BaPr2ZnS5 (I4/mcm): theory against experiment

Volume. Calculations give 23.92 Å³/atom with r2SCAN meta-GGA. Experiment gives 23.47 Å³/atom (diffraction).